compound  space group  method  remark  volume [Å³ per atom]  experiment
BaMgAuAg  R3m, #160  PBEsol  -  26.6  -
KS  P-62m, #189  PBEsol  -  29.6  -
A-type Lu2O3  P-3m1  MACE-MPA-0 (machine-learned potential)  -  12.7  Lu2O3 (I213): volume = 14.02 Å³/atom (diffraction)
In2Ga2Al2P3Sb2As  P1, #1  PET-OMat-S (machine-learned potential)  -  26.0  -
Mo2Ru3Co  Cm, #8  SevenNet-0 (machine-learned potential)  -  14.0  -
MgHg4SSe4  Cm  PBEsol  -  27.7  -
Ag2SiTe3  Cmc21, #36  HSE06  -  30.6  -
ZrPdSb  Pnma, #62  PBEsol  -  19.2  volume = 19.17 Å³/atom (diffraction)
BaTl2S2  R-3m, #166  BEEF-vdW  -  34.7  -
CsKSiF2Br2Cl2  F222, #22  PET-MAD-S 1.6 (machine-learned potential)  -  27.8  -
B3AlNP3  Amm2  GFN1-xTB (tight binding)  -  12.2  -
NaVF4  P21/c, #14  HSE06  -  13.2  -
Rb4Mg4BiAs3  I4mm  PET-OMat-S (machine-learned potential)  -  31.7  -
RuRh2Pd  R-3m  PBEsol  -  13.7  -
NbCoPb  F-43m  SevenNet-0 (machine-learned potential)  -  18.5  -
Au3Ag5  I-4m2, #119  r2SCAN  -  17.3  -
ZrS2  R-3m  r2SCAN+D3(BJ)  -  23.3  -
Zr2TiTe6  C2/m, #12  rVV10  -  30.3  -
Ag3Cu7  P4/mmm, #123  PET-MAD-S 1.6 (machine-learned potential)  -  13.2  -
YFe2BSi  I4mm, #107  PBEsol  doubtful: it relaxed to a cell whose proportions differ from the given one's by over 8%  12.8  -
Ba4Pt4Ga6SnPb  P1, #1  PET-OMAD-S (machine-learned potential)  -  24.0  -
InGaS2Se  Cmc21, #36  r2SCAN+D3(BJ)  -  23.3  -
CsRb2Cr3Se6  Cm, #8  PET-OMat-S (machine-learned potential)  -  25.9  -
MoIr3  P63/mmc  PET-OMAD-S (machine-learned potential)  -  14.2  volume = 14.29 Å³/atom (diffraction)
SrAuZn2Ge  Fmm2, #42  MACE-MPA-0 (machine-learned potential)  -  21.2  -
LuH2O2Cl  P21/m, #11  HSE06  -  11.7  volume = 11.46 Å³/atom (140 K, diffraction)
Nb5Ru6Pd  Immm  r2SCAN  -  15.6  -
ScBiS2  C2/c  r2SCAN  -  24.7  -
ordered Sn0.2Ge0.8  I41/a, #88  SevenNet-l3i5 (machine-learned potential)  -  25.9  -
Hf5ZrFeSn2  Amm2, #38  r2SCAN  -  20.7  -
Au3Zn  P-6m2  PBEsol  -  16.3  Au3Zn (Cmce): volume = 16.26 Å³/atom (diffraction)
La4PAs3  Cmmm  SevenNet-l3i5 (machine-learned potential)  -  29.1  -